First-principles data

- CuMoF₆ (No. 194): PBEsol mean atomic volume 14.5 Å^3/atom
- NaBi2TaO6 (R3), R3 order with 100% unlike pairs: r2SCAN mean atomic volume 14.3 Å^3/atom
- gamma-Cu₃Sn (No. 225): PBEsol mean atomic volume 13.9 Å^3/atom; vs experimental value: Cu3Sn (Cmcm): volume 14.27 Å³/atom (293 K, diffraction)
- V₂TiZr₂N₅ (No. 160): r2SCAN mean atomic volume 10.2 Å^3/atom
- Sn₃As₄ (No. 215): MACE-MPA-0+D3(BJ) (machine-learned potential) mean atomic volume 27.8 Å^3/atom
- Ta₃Ni₅ (No. 65): PET-OMat-S (machine-learned potential) mean atomic volume 13.4 Å^3/atom
- cubic BaPbO3 (Pm-3m): r2SCAN mean atomic volume 15.9 Å^3/atom; vs experimental value: BaPbO3 (C2/m): volume 15.47 Å³/atom (diffraction)
- CoCuIn (No. 107), P = 12 GPa: PBEsol mean atomic volume 12.8 Å^3/atom